DFT results

Task: estimate the r2SCAN meta-GGA result for FeTiSiO5 [Cc].
Answer: largest atomic moment 3.54 μB, magnetisation 0.00 T and lead of parallel spins over the best other order -19 meV per magnetic atom

Q: What does r2SCAN meta-GGA give for LaCoNi4 [Cmmm]?
A: The largest atomic moment is 1.92 μB, the magnetisation is 0.44 T, the size of the spin polarisation at Fermi level is 58 % and the lead of parallel spins over the best other order is 26 meV per magnetic atom.

Task: estimate the r2SCAN+rVV10 result for Be2MnN2 [I4/mmm].
Answer: largest atomic moment 3.39 μB, magnetisation 0.00 T and lead of parallel spins over the best other order -404 meV per magnetic atom

Experimentally, FeF2 (amorphous) has a saturation moment per atom of 1.3 μB (film, approximate; saturated at high field, below 21 K, magnetization). Experimentally, FeF2 (rutile, P42/mnm) has an ordered moment of 3.93 μB (single crystal, for Fe, high-energy nonresonant magnetic x-ray diffraction).
Q: What does r2SCAN+U+rVV10 give for ferrous fluoride (FeF2) [P-3m1]?
A: The largest atomic moment is 3.49 μB, the magnetisation is 0.65 T and the lead of parallel spins over the best other order is -14 meV per magnetic atom.

Q: What does r2SCAN+U give for KV(SO4)2 [C2/m] (remark: the magnetic order is undecided)?
A: The largest atomic moment is 1.57 μB, the magnetisation is 0.00 T and the lead of parallel spins over the best other order is 0.0 meV per magnetic atom.

Q: What does DFT (PBEsol) give for W2Fe3Co [P63/mmc]?
A: The largest atomic moment is 1.10 μB, the magnetisation is 0.51 T, the size of the spin polarisation at Fermi level is 23 % and the lead of parallel spins over the best other order is 16 meV per magnetic atom.

Task: estimate the DFT (PBE) result for K3Mn2Si2O8 [C2].
Answer: largest atomic moment 3.42 μB, magnetisation 0.00 T, size of the spin polarisation at Fermi level 0.0 % and lead of parallel spins over the best other order 0.0 meV per magnetic atom

Q: What does r2SCAN+U give for Cs2NiVF6 [Fm-3m]?
A: The largest atomic moment is 2.35 μB, the magnetisation is 0.38 T and the lead of parallel spins over the best other order is 5 meV per magnetic atom.

Task: estimate the r2SCAN meta-GGA result for MgMnSnSe4 [Imma].
Answer: largest atomic moment 4.24 μB, magnetisation 0.00 T and lead of parallel spins over the best other order -24 meV per magnetic atom

Task: estimate the r2SCAN+rVV10 result for Cs2CrI4 [P4/mmm].
Answer: largest atomic moment 3.69 μB, magnetisation 0.00 T and lead of parallel spins over the best other order -6 meV per magnetic atom

Q: What does r2SCAN meta-GGA give for CaEr6Pt2Po2 [Imm2] (remark: 4f moments left out)?
A: The largest atomic moment is 0.08 μB, the magnetisation is 0.01 T, the size of the spin polarisation at Fermi level is 27 % and the lead of parallel spins over the best other order is 7 meV per magnetic atom.

Q: What does r2SCAN+U give for Cs2SrCeI6 [C2/m] (remark: the magnetic order is undecided)?
A: The largest atomic moment is 1.66 μB, the magnetisation is 0.05 T, the size of the spin polarisation at Fermi level is 100 % and the lead of parallel spins over the best other order is 3 meV per magnetic atom.

Q: What does r2SCAN+rVV10 give for RbMn2AlO6 [P2/m] (remark: the magnetic order is undecided)?
A: The largest atomic moment is 2.55 μB, the magnetisation is 0.50 T and the lead of parallel spins over the best other order is 0.0 meV per magnetic atom.

Task: estimate the r2SCAN meta-GGA result for Sr2Cu(PO4)2 [C2/m].
Answer: largest atomic moment 0.68 μB, magnetisation 0.00 T and lead of parallel spins over the best other order -16 meV per magnetic atom

Task: estimate the r2SCAN meta-GGA result for Cs2CuO2 [Ibam].
Answer: largest atomic moment 0.58 μB, magnetisation 0.00 T and lead of parallel spins over the best other order -10 meV per magnetic atom

Q: What does r2SCAN meta-GGA give for Ni4Zn [I4/m]?
A: The largest atomic moment is 0.60 μB, the magnetisation is 0.46 T, the size of the spin polarisation at Fermi level is 56 % and the lead of parallel spins over the best other order is 28 meV per magnetic atom.

Task: estimate the r2SCAN meta-GGA result for delafossite EuCuO2.
Answer: largest atomic moment 6.06 μB, magnetisation 1.07 T, size of the spin polarisation at Fermi level 100 % and lead of parallel spins over the best other order 2 meV per magnetic atom

Task: estimate the r2SCAN+U result for Mn3CrO8 [P1].
Answer: largest atomic moment 2.64 μB, magnetisation 0.00 T and lead of parallel spins over the best other order -10.1 meV per magnetic atom

Task: estimate the r2SCAN+U+rVV10 result for CoCrI4 [P2_12_12].
Answer: largest atomic moment 3.72 μB, magnetisation 0.00 T and lead of parallel spins over the best other order -31 meV per magnetic atom

Task: estimate the r2SCAN+rVV10 result for CsMnTiSe3 [Cmcm] (remark: the magnetic order is undecided).
Answer: largest atomic moment 3.98 μB, magnetisation 0.00 T, size of the spin polarisation at Fermi level 0.0 % and lead of parallel spins over the best other order 0.0 meV per magnetic atom

Task: estimate the r2SCAN meta-GGA result for K2Ca2Fe4O9 [P4/mmm].
Answer: largest atomic moment 3.58 μB, magnetisation 0.00 T and lead of parallel spins over the best other order -134 meV per magnetic atom

Task: estimate the r2SCAN meta-GGA result for Th2W2Fe15 [R-3m].
Answer: largest atomic moment 2.83 μB, magnetisation 1.50 T, size of the spin polarisation at Fermi level 40 % and lead of parallel spins over the best other order 177 meV per magnetic atom

Task: estimate the r2SCAN meta-GGA result for LiFe4Al8 [I4/mmm].
Answer: largest atomic moment 2.01 μB, magnetisation 0.47 T, size of the spin polarisation at Fermi level 19 % and lead of parallel spins over the best other order 25 meV per magnetic atom

Q: What does r2SCAN meta-GGA give for Na3Co4O8 [R-3m]?
A: The largest atomic moment is 0.44 μB, the magnetisation is 0.00 T and the lead of parallel spins over the best other order is -5 meV per magnetic atom.